First-principles data

HSE06@PBE run on Cd2MgS2Se [No. 44] finished: calculated band gap = 2.49 eV
B3LYP run on indium gallium oxide (InGa3O6) [No. 8] finished: calculated band gap = 3.68 eV [experimental value: (In0.25Ga0.75)2O3 (alloy): band gap = 4.55 eV (PLD film)]
hybrid DFT (HSE06) run on Li2PbGeS4 [No. 82], (001) biaxial strain, ε∥ = -3%, ε⊥ = 0 finished: calculated band gap = 1.94 eV [experimental value: unstrained Li2PbGeS4 (I-42m): band gap = 2.41 eV]
DFT (PBEsol) run on hafnium oxide (HfO2) [No. 29] finished: calculated band gap = 4.34 eV [experimental value: HfO2 (monoclinic, P21/c): band gap = 5.8 eV]
DFT (PBEsol) run on NbPO5 [No. 129], strained +6.75% in shear between [001] and [100] finished: calculated band gap = 3.20 eV
GW (G0W0 from LDA) run on K3Cl2I [No. 187], at a pressure of 4 GPa finished: calculated band gap = 5.57 eV
HSE03 run on Cs3IBr2 [No. 187] finished: calculated band gap = 4.47 eV
DFT-LDA run on mercury iodide (HgI) [No. 186] finished: calculated band gap = 0.00 eV [experimental value: HgI (I4/mmm): band gap = 2.37 eV (at 300 K, by optical absorption, on a single crystal)]